DFT results

## L12 MnNi3, uniaxial [110] strain of +2%
MEAM (force field) results
atomic volume: 11.4 A^3/atom
expt.: unstrained MnNi3 (Pm-3m): volume 11.60 Å³/atom (diffraction)